Computed values

MS-PBEl run on WZnAl2 in Pmm2, no. 25 finished: volume per atom = 15.1 Å3/atom
DFT-PBEsol run on Ge3Si2C in P3m1, no. 156, uniaxial [0001] strain of +1.5% finished: volume per atom = 18.3 Å3/atom
DFT-PBEsol run on Mg4Zn4TeSSe6 in Cm, no. 8 finished: volume per atom = 24.4 Å3/atom
DFT (r2SCAN) run on Sn4GeTe5 in I4/mmm, no. 139, uniaxial [001] strain of +3% finished: volume per atom = 32.2 Å3/atom
HSE06+D3 run on C4Cl6Ge2O4Ru in P21/c finished: volume per atom = 23.0 Å3/atom [lab value: volume 22.58 Å³/atom (diffraction)]
MACE-MPA-0 (machine-learned potential) run on SrPd2SnP in I4mm, no. 107, under biaxial strain of -1.2% in the (001) plane finished: volume per atom = 21.0 Å3/atom
DFT (r2SCAN) run on Zr8Mo in I4/mmm finished: volume per atom = 22.2 Å3/atom
rVV10 run on ZrTiSe4 in C2, no. 5 finished: volume per atom = 24.3 Å3/atom [lab value: ZrTiSe4 (P2/m): volume 23.13 Å³/atom (diffraction)]
DFT (r2SCAN) run on PuOs2Sn2 in I4/mmm, no. 139 finished: volume per atom = 21.7 Å3/atom
DFT-PBEsol run on Ba3BiAs4 in Immm, no. 71, uniaxial [001] strain of +1.5% finished: volume per atom = 32.9 Å3/atom
r²SCAN+D3(BJ) run on Zr3S2Se2Te2 in P3m1, no. 156, P3m1 site ordering, fraction of unlike pairs = 16% finished: volume per atom = 26.8 Å3/atom
DFT-PBEsol run on NbPt in Pmma, no. 51 finished: volume per atom = 15.9 Å3/atom